Calculated properties

Sr2PbGe2 [Cmmm], (100) surface, 6.0 Å film; hybrid DFT (HSE06); density of states within about 0.2 eV of the Fermi level 0.665 states/eV per atom
LaYPd6 [#123], Ca_Y defect, 1 in 4; SOGGA (remark: doubtful); substitution energy 1.74 eV
CdSb6S8I4 [P-1], neutral Sb vacancy (site 2 of 3), 38-atom cell; DFT-PBEsol; mean outward shift of the defect site's first shell of neighbours -0.191 Å; largest shift of a host atom 0.799 Å
Fe4IrAl5 [P4/mmm], (110) surface, 8.2 Å film; DFT-PBEsol; density of states within about 0.2 eV of the Fermi level 0.840 states/eV per atom; spin polarisation near the Fermi level -53.57 %; largest spin moment on one atom 1.998 μB
Mn4AuSiC2 [#187], neutral Si_Au defect, 32-atom cell; hybrid DFT (HSE06); density of states within about 0.4 eV of the Fermi level 0.282 states/eV per atom; spin polarisation near the Fermi level 5.89 %; net spin moment of the cell 45.52 μB; largest spin moment on one atom 3.089 μB
MnFeAl2, thin film exposing the (110) face, about 8 Å thick, with Ru for the outermost Fe; hybrid DFT (HSE06) (remark: doubtful); work function 4.57 eV
ilmenite-type calcium stannate, Mn_Sn defect, 1 in 6; hybrid DFT (HSE06); computed widest gap near the Fermi level 3.938 eV; computed gap between filled and empty levels 3.938 eV; net spin moment of the cell 3 μB; largest spin moment on one atom 2.851 μB; vs experimental value: undoped CaSnO3 (R-3): band gap 4.4 eV (powder, optical absorption)
Ca2RuIr3Si4 [P-4m2], neutral Ru vacancy, 40-atom cell; r2SCAN+SOC; density of states within about 0.4 eV of the Fermi level 0.430 states/eV per atom
K3NbO2S2 [#42]; DFT-PBEsol; bulk modulus 16 GPa
CuBi3O6 [#10], (110) surface plane, 12.6 Å film; hybrid DFT (HSE06); ionization energy 5.95 eV
ordered Ga0.6Al0.4P0.2As0.8 [#1], Ge_As defect (site 4 of 4), 1 in 12; DFT (r2SCAN); substitution energy 1.59 eV
MgIn2 [#15], Cd_Mg defect, 1 in 8; vdW-DF3-opt1; density of states within about 0.4 eV of the Fermi level 0.403 states/eV per atom
arsenic monosulfide [#19], P_S defect (site 1 of 2), 1 in 16; DFT (LDA); net spin moment of the cell 1 μB; largest spin moment on one atom 0.688 μB
SrAl [#63]; r2SCAN+D3(BJ)-ATM; density of states within about 0.4 eV of the Fermi level 0.699 states/eV per atom
ZrTa5C6 [#10], neutral V_Ta defect (site 3 of 3), 24-atom cell, from the pure elements; DFT-PBEsol; formation energy 5.36 eV
bismuth pyrotitanate [#12], (110) surface plane, 16.7 Å film; optB86b-vdW; electron affinity 3.70 eV
KLi3Ta4O12 [Im-3], W substituting for Ta, 1 in 8; DFT (r2SCAN); lattice constant a 7.611 Å; mean distance from the doped site to its 6 nearest neighbours 1.949 Å; change in volume per atom -0.224 %
ZrTa3Ir4Si4 [#6], neutral V_Ta defect (next to 6 Ir, 5 Si, 2 Ta and 2 Zr), 24-atom cell; r2SCAN+D3(BJ); density of states within about 0.4 eV of the Fermi level 0.470 states/eV per atom
Zr2TiN2 [#12], (010) surface plane, 9.2 Å film; DFT (r2SCAN); mean distance to the nearest neighbour 2.115 Å; distance between the film's outermost nuclei 7.148 Å; shortest distance between two atoms 2.032 Å
Rb2PtAs2 [Cmcm]; DFT (r2SCAN); computed band gap 0.73 eV
CaMgCu [#14]; DFT-PBEsol; density of states within about 0.4 eV of the Fermi level 0.566 states/eV per atom; shear modulus (Hill average) 18.61 GPa; Young's modulus (Hill average) 48.73 GPa; Poisson's ratio (Hill average) 0.309; longitudinal speed of sound in a polycrystal 4.620 km/s; transverse speed of sound in a polycrystal 2.427 km/s
MnCo5Al4 [#123], neutral V_Al defect (site 2 of 2), 40-atom cell, from the pure elements; MACE-MPA-0 (machine-learned potential); formation energy 3.36 eV
FePTe [P21/c], (001) surface, 11.0 Å film; DFT (r2SCAN); work function 4.73 eV
A15 Nb3Pt [Pm-3n]; PBEsol+DMFT; largest lasting moment of a d shell in the paramagnet 0.137 μB; largest instantaneous moment of a d shell 1.737 μB